Computed values

[MACE-MPA-0 (machine-learned potential)] magnesium metasilicate in Cm, No. 8: volume = 10.9 Å³/atom [observed: MgSiO3 (Pbca): volume 10.41 Å³/atom (diffraction)]
[GGA-PBEsol] Cd2HgZnSe4 in Cm, No. 8: density = 6.698 g/cm³, mean distance to the nearest neighbour = 2.537 Å, lattice constant a = 26.98 Å, lattice constant b = 3.992 Å, lattice constant c = 7.427 Å, β of the conventional cell = 90.26 °
[GGA-PBEsol] CaY2CrO6 in R-3, No. 148, pressurized to 12 GPa: lattice constant a = 5.569 Å, lattice constant c = 12.76 Å, density = 5.320 g/cm³, mean distance to the nearest neighbour = 1.968 Å, shortest distance from Ca to its first shell of neighbours = 2.191 Å, longest distance from Ca to its first shell of neighbours = 2.191 Å
[r²SCAN+rVV10] Sn4SiC3 in Pmm2: density of states within about 0.2 eV of the Fermi level = 0.346 states/eV per atom
[GGA-PBEsol] GeSi5N8 in Pm, +1.2% biaxial strain in the (010) plane: volume = 11.1 Å³/atom
[GGA-PBEsol] WMoIrCu in Pmm2, No. 25: formation energy = -0.03 eV/atom
[SCAN] GeSn5N8 in F-43m, -3% uniaxial strain along [001]: energy relative to the unstrained cell = 8.167 meV/atom, uniaxial stress, positive in tension = -6.563 GPa
[GGA-PBE] Cr4PtNi3Zn4 in Amm2, No. 38: volume = 13.9 Å³/atom
[GGA-PBE] vacancy-ordered double perovskite Cs2MoCl6 in Fm-3m: elastic constant C44 = 5.35 GPa, largest spin moment on one atom = 1.606 μB, Poisson's ratio (Hill average) = 0.316, longitudinal speed of sound in a polycrystal = 2.120 km/s, transverse speed of sound in a polycrystal = 1.099 km/s, elastic Debye temperature = 114.7 K
[GGA-PBEsol] dicopper tin trisulfide in Cc, No. 9: shortest distance from Cu to its first shell of neighbours = 2.271 Å, longest distance from Cu to its first shell of neighbours = 2.299 Å
[HSE06@PBE] CdZn3O4 in P3m1, +1.5% biaxial strain in the (0001) plane, other dimensions held: calculated band gap = 1.72 eV [observed: CdZn3O4 (alloy, P63mc): band gap 2.46 eV (film, near-band-edge luminescence)]
[GGA-PBEsol] Na3AgO in Pm-3m, No. 221: elastic constant C44 = 17.67 GPa, Poisson's ratio (Hill average) = 0.240, longitudinal speed of sound in a polycrystal = 4.160 km/s, transverse speed of sound in a polycrystal = 2.433 km/s, elastic Debye temperature = 298.4 K
[GGA-PBE] Hf2S2SeTe, sheet, +1.2% biaxial strain in its plane (remark: doubtful: the gap is so narrow that the bands may be crossed or inverted): calculated band gap = 0.08 eV
[GGA-PBEsol] InAlSb2 in I-42d, +3% biaxial strain in the (001) plane: strain normal to the (001) plane = -3.232 %
[DFT-LDA] tetragonal zircon bismuth vanadium tetraoxide in I41/amd, No. 141, [110] axis strained uniaxially by +1.2%: hole mass (harmonic mean over directions) = 0.748 m_e, energy relative to the unstrained cell = 0.168 meV/atom, uniaxial stress, positive in tension = 0.326 GPa
[MACE-MPA-0 (machine-learned potential)] CrFeB8 in P2/m, No. 10, [100] axis strained uniaxially by -3%: volume = 7.2 Å³/atom
[DFT-LDA] alpha-SnSe in Pnma: formation energy = -0.38 eV/atom [observed: formation enthalpy -91 kJ/mol]
[DFT-LDA] Sn7Si in Cm: calculated band gap = 0.00 eV
[PET-OMat-S (machine-learned potential)] Sc2MnFeO6 in R3, No. 146: volume = 11.3 Å³/atom
[DFT-LDA] YPdCd in F-43m, No. 216: volume = 22.6 Å³/atom
[GGA-PBE] TaVO4 in Cmmm, No. 65, using the TaWO4 cell parameters: density of states within about 0.2 eV of the Fermi level = 0.525 states/eV per atom, spin polarisation near the Fermi level = 77.98 %
[GGA-PBE] MgZnSi4O10 in Amm2, No. 38: density = 3.820 g/cm³, mean distance to the nearest neighbour = 1.747 Å, lattice constant a = 9.791 Å, lattice constant b = 3.194 Å, lattice constant c = 10.07 Å, mean distance from the Si site to its 6 nearest neighbours = 1.899 Å
[optB88-vdW] potassium hexachloroniobate(V) in I-4m2, No. 119: calculated band gap = 1.89 eV
[GGA-PBE] orthorhombic NiGe in Pnma, -1% biaxial strain in the (010) plane: lattice constant a = 5.337 Å, lattice constant b = 3.528 Å, lattice constant c = 5.780 Å, density = 8.015 g/cm³, mean distance to the nearest neighbour = 2.348 Å, shortest distance from Ni to its first shell of neighbours = 2.348 Å [observed: NiGe (Pnma): a = 5.4, b = 3.45, c = 5.85 Å (powder, X-ray diffraction, on the paper's own axes)]
[DFT-LDA] ZnSiO3 in R32 (remark: doubtful: it includes the strain energy of another functional's geometry): formation energy = -2.39 eV/atom [observed: ZnSiO3 (phase not stated): formation enthalpy -1260 kJ/mol (298 K)]
[GGA-PBEsol] LaCrGe3 in P63/mmc, No. 194, (0001)-plane biaxial strain: -1%: density of states within about 0.2 eV of the Fermi level = 0.352 states/eV per atom, spin polarisation near the Fermi level = -60.21 %, largest spin moment on one atom = 1.375 μB, energy relative to the unstrained cell = 3.370 meV/atom, mean in-plane stress, positive in tension = -2.780 GPa [observed: unstrained LaCrGe3 (P63/mmc): ordered moment 1.22 μB (for Cr, by neutron diffraction)]
[PET-OMat-S (machine-learned potential)] YAlN2 in I41/amd, No. 141 (remark: without LO-TO splitting): highest zone-center phonon = 630 cm-1
[r²SCAN] Zr3Al in Pm-3n, on the lattice of Nb3Al: bulk modulus = 196 GPa
[mBJ] Sr2HfTiO6 in P4/mmm, No. 123, pressurized to 12 GPa (remark: doubtful): hole mass (harmonic mean over directions) = 1.396 m_e
[revPBE] ZrGeO4 in I-4m2: electron effective mass = 0.63 m_e
[DFT-LDA] FeTaSe2Te2 in P-6m2, No. 187: magnetic moment = 0.29 μB/atom
[GGA-PBEsol] WSSe, free-standing 2D crystal, in-plane ε_xx = ε_yy = -1% (remark: doubtful): ionization potential = 5.01 eV